How well do first-principles methods describe Cs3SbS4 (Pnma)?

Volume. Calculations give 35.75 Å³/atom with r2SCAN+rVV10 and 37.3 Å³/atom with r2SCAN meta-GGA. Experiment gives 36.21 Å³/atom (298 K, diffraction).